Mn2Cu3Ga in P63/mmc, #194; PBE; magnetic moment per atom 0.0 Bohr magnetons per atom
Hg3Zn3S5Se in P3m1, #156; HSE06; theoretical energy gap 0.6 eV
GeSi7C8 in P3m1, #156; r2SCAN; hole effective mass (harmonic mean over directions) 0.598 m_0
MgSiPAs in R3m, #160, -3% biaxial strain in the (0001) plane; PET-MAD-S 1.6 (machine-learned potential); energy difference ΔE with respect to the unstrained lattice 13.80 meV per atom; average in-plane stress (tensile positive) -3.383 GPa
TaSi2C3 in P3m1; r2SCAN; unit cell dimension a 3.172 Å; c-axis lattice parameter 16.00 Å; D_calc 6.507 g/cm^3; nearest-neighbor distance averaged over all atoms 1.937 Å; shortest Ta nearest-neighbour distance 2.028 Å; maximum distance from Ta to its first-shell neighbors 2.156 Å
Au4SnSb in R3, #146, at 8 GPa; RPBE; mean density of states in a window of roughly ±0.2 eV centred on EF 0.353 states/eV per atom
VWSi4 in Cmmm, #65; r2SCAN; unit cell dimension a 4.489 Å; unit cell dimension b 7.780 Å; c-axis lattice parameter 4.483 Å; D_calc 7.364 g/cm^3; nearest-neighbor distance averaged over all atoms 2.567 Å; shortest V nearest-neighbour distance 2.576 Å
CdZn3O4 in P-4m2, #115; r2SCAN; hole effective mass (harmonic mean over directions) 0.377 m_0
MgZn7S8 in P3m1, #156, +1% biaxial strain in the (0001) plane; HSE06@PBE; theoretical energy gap 3.3 eV
Fe3Co4Pt in Cmmm, #65, +1.2% uniaxial strain along [001]; PBEsol; magnetic moment per atom 1.9 Bohr magnetons per atom
anti-Ruddlesden-Popper Ba4Sb2O in I4/mmm, #139; LDA; GH 23.56 GPa; isotropic Young's modulus in the Voigt–Reuss–Hill (VRH) scheme 60.21 GPa; elastic stiffness constant C11 91.10 GPa; elastic stiffness constant C12 25.98 GPa; elastic stiffness constant C13 24.96 GPa
MoFeSn in P63/mmc, #194, -2% biaxial strain in the (0001) plane; PBEsol; cell volume per atom 15 Å³ per atom
GdAuSn in F-43m; MACE-MPA-0 (machine-learned potential); cell volume per atom 26 Å³ per atom
cubic SrTiO3 in Pm-3m, #221, +0.5% biaxial strain in the (001) plane; PBE; energy difference ΔE with respect to the unstrained lattice 0.552 meV per atom; average in-plane stress (tensile positive) 1.701 GPa
Mg2Sc2AlGaO8 in Pm, #6, +0.8% uniaxial strain along [100]; LDA; unit cell dimension a 5.659 Å; unit cell dimension b 3.231 Å; c-axis lattice parameter 8.431 Å; D_calc 4.016 g/cm^3; nearest-neighbor distance averaged over all atoms 1.927 Å; shortest Ga nearest-neighbour distance 1.893 Å
TiPbPBr, atomically thin sheet; PBE; theoretical energy gap 0.0 eV
BiOBr in Pnma, +2.25% biaxial strain in the (001) plane; PBEsol; cell volume per atom 22 Å³ per atom; vs observed: unstrained BiOBr (P4/nmm): volume = 20.64 Å³/atom (diffraction)
GaTe, atomically thin sheet, -2.4% biaxial strain in its plane; PBEsol (remark: without LO-TO splitting); maximum zone-center phonon frequency (no LO-TO splitting) 291 cm^-1
TaC in P63/mmc, #194, started as wurtzite; PBE; mean density of states in a window of roughly ±0.2 eV centred on EF 0.421 states/eV per atom; average Fermi velocity 6.424 10⁵ m/s; ΔE relative to P-62m -327.6 meV per atom
TaSiGe2 in P3m1, #156; PBEsol; formation enthalpy 0.6 eV/atom
KScHf2O6 in P4/mmm, #123; SevenNet-l3i5 (machine-learned potential); lowest q = 0 optical phonon frequency ν_opt (minus sign if imaginary) -286.6 cm^-1
AlB2 in P6/mmm, #191, +2.25% biaxial strain in the (10-10) plane, other dimensions held; PBEsol; nearest-neighbor distance averaged over all atoms 1.959 Å; shortest B nearest-neighbour distance 1.737 Å; maximum distance from B to its first-shell neighbors 1.760 Å
YAlO3 in I4/mcm, #140; HSE06@PBE; theoretical minimum direct band gap 5.570 eV
LiGaHf2O6 in P4/mmm, #123, on the lattice of LiGaTi2O6; r2SCAN; mean density of states in a window of roughly ±0.2 eV centred on EF 0.255 states/eV per atom
3C-SiC in F-43m; PBE; formation enthalpy -0.3 eV/atom; vs observed: formation enthalpy = -62.7 kJ/mol (3C, 298 K)
Ca4FeTaO8 in Cmmm, #65; PBEsol; formation enthalpy -2.8 eV/atom
ThCr2Si2-type SrPd2Sb2 in I4/mmm, +0.75% biaxial strain in the (001) plane; PBE; cell volume per atom 25 Å³ per atom
Ag5CuGe2 in Pm, #6; PET-MAD-S 1.6 (machine-learned potential); formation enthalpy 0.2 eV/atom
Sr2Cu3O4Cl2 in I4/mmm, #139; PBEsol; cell volume per atom 17 Å³ per atom; vs observed: volume = 17.07 Å³/atom (diffraction)
In3NPAs in P3m1, #156, +4.5% biaxial strain in the (0001) plane, other dimensions held; PBE (remark: doubtful); energy difference ΔE with respect to the unstrained lattice 36.95 meV per atom
InB2N2Sb in P3m1, at 3 GPa; r2SCAN+D3(BJ); dilatation ΔV/V -2.453 %
zinc-blende AlAs, -4.5% biaxial strain in the (001) plane, other dimensions held; r2SCAN; energy difference ΔE with respect to the unstrained lattice 55.41 meV per atom; average in-plane stress (tensile positive) -9.423 GPa